DFT results

formula; symmetry; case; measured; theory; remark; result
WReTe4; P-6m2, hexagonal; -; -; LDA; doubtful: it includes the strain energy of another functional's geometry; energy of formation 0.07 eV/atom
GaBN2; R3m, rhombohedral; -; -; MS2; -; volume 8.8 Å³/atom
KLaTi2O6; P4/mmm, tetragonal; (001) plane strained biaxially by +2.4%; -; GW (G0W0 from PBEsol); -; calculated smallest direct gap 3.489 eV
CaPbF4; P4/mmm, tetragonal; -; -; WC; doubtful; mean electron mass 0.51 m_e
silicon (Si); P63/mmc, hexagonal; -; -; PBEsol; -; density of states within about 0.2 eV of the Fermi level 0.392 states/eV per atom
rock salt indium(III) arsenide; Fm-3m, cubic; ε_[110] = -1.6%, uniaxial; unstrained InAs (F-43m): volume 27.79 Å³/atom (diffraction); PBEsol; -; volume 22.5 Å³/atom
Zr3S4Se2; P-3m1, trigonal; -; -; rVV10; without LO-TO splitting; top optical phonon 321 cm-1
CsLi2CuS2; P-6m2; -; -; SevenNet-0 (machine-learned potential); -; energy of formation -0.15 eV/atom
Ga2NP; P-6m2, hexagonal; at the lattice parameters of Al2NP; -; PBE+D3(BJ); -; "mean distance to the nearest neighbour 2.109 Å; mean distance from the Ga site to its 3 nearest neighbours 2.109 Å"
TiNb2CN2; P3m1, trigonal; ε_[11-20] = -2.4%, uniaxial; -; r2SCAN; -; calculated band gap 0.00 eV
TeSe3; P4/mmm, tetragonal; ε_[001] = +0.8%, uniaxial; -; PBEsol; -; "density of states within about 0.2 eV of the Fermi level 0.506 states/eV per atom; mean Fermi velocity 12.47 10⁵ m/s; uniaxial stress, positive in tension 0.840 GPa"
La2PbS4; I-42d, tetragonal; (110) plane strained biaxially by -2.4%; -; PBEsol; -; "lattice constant a 8.706 Å; lattice constant c 8.437 Å; density 6.378 g/cm³; mean distance to the nearest neighbour 2.858 Å; shortest distance from La to its first shell of neighbours 2.831 Å; longest distance from La to its first shell of neighbours 3.255 Å"
Ti2TaC2Si; P63mc, hexagonal; (0001) plane strained biaxially by +2.25%; -; PBEsol; -; density of states within about 0.4 eV of the Fermi level 0.352 states/eV per atom
Na2MgSe2; Ibam, orthorhombic; -; -; PBE0@PBE; -; calculated band gap 3.72 eV
TaNbN2; P-6m2, hexagonal; (0001) plane strained biaxially by +2%; -; LAK; -; "density of states within about 0.2 eV of the Fermi level 0.175 states/eV per atom; mean Fermi velocity 4.499 10⁵ m/s"
InAlB2As4; R3m, rhombohedral; -; -; LDA; -; calculated band gap 0.00 eV
Pb3Sn2O7; I4/mmm, tetragonal; at 5 gigapascals; -; SevenNet-l3i5 (machine-learned potential); -; volume 14.4 Å³/atom
YLuO3; R32, rhombohedral; (11-20) plane strained biaxially by +1%; -; PBE; -; "lattice constant a 5.777 Å; lattice constant c 15.26 Å; density 7.112 g/cm³; mean distance to the nearest neighbour 2.226 Å; shortest distance from O to its first shell of neighbours 2.214 Å; longest distance from O to its first shell of neighbours 2.387 Å"
TaAlB4; Pmmm, orthorhombic; -; -; PBE; -; lowest optical phonon at the zone centre (negative if imaginary) 161.0 cm⁻¹
K2SbNbO6; P4/mmm, tetragonal; (001) plane strained biaxially by -0.8%; -; PBEsol; -; strain normal to the (001) plane 0.279 %
GaAlP2; P3m1; -2% uniaxial strain along [11-20]; -; r2SCAN; -; static permittivity 10.4
indium(III) fluoride (InF3); Pm-3m, cubic; (001) plane strained biaxially by -2.4%; unstrained InF3 (R-3c): band gap 8.2 eV; TASK; -; calculated smallest direct gap 7.308 eV
PbRu2SnO6; P4/mmm, tetragonal; -; -; MACE-MPA-0 (machine-learned potential); -; volume 12.8 Å³/atom
TaNSe; P21/c, monoclinic; -; -; SevenNet-0 (machine-learned potential); doubtful: it relaxed to a cell whose proportions differ from the given one's by over 8%; energy of formation -0.72 eV/atom
Ta2AuLi; Pmmm, orthorhombic; -; -; MACE-MPA-0 (machine-learned potential); -; lowest optical phonon at the zone centre (negative if imaginary) 35.41 cm⁻¹
zinc(II) oxide (ZnO); -; ε_[1-100] = +0.8%, uniaxial; ZnO (P63mc): highest zone-centre phonon 552 cm⁻¹ (the silent B1 mode, at 10 K, by inelastic neutron scattering, on a single crystal); PBE; without LO-TO splitting; top optical phonon 506 cm-1
carbon (C); Fd-3m, cubic; ε_[001] = -1%, uniaxial; unstrained C (Fd-3m): volume 5.67 Å³/atom (293 K, diffraction); MACE-MPA-0 (machine-learned potential); -; volume 5.7 Å³/atom
MoN; P63/mmc; -; -; LAK; -; density of states within about 0.2 eV of the Fermi level 0.356 states/eV per atom
W3MoO12; I4mm, tetragonal; at 6 gigapascals; -; HSE06@PBE; -; calculated smallest direct gap 2.028 eV
dicobalt silicide (Co2Si); P63/mmc, hexagonal; at 4 gigapascals; Co2Si (Pnma) at ambient pressure: volume 10.89 Å³/atom (diffraction); PBEsol; -; volume 10.2 Å³/atom
metallic lead (Pb); Fd-3m, cubic; at 1.5 gigapascals; -; r²SCAN+rVV10; -; "density of states within about 0.2 eV of the Fermi level 0.221 states/eV per atom; mean Fermi velocity 9.632 10⁵ m/s"
D022 niobium trialuminide; -; ε_[001] = +2.4%, uniaxial; -; revPBE; -; density of states within about 0.2 eV of the Fermi level 0.139 states/eV per atom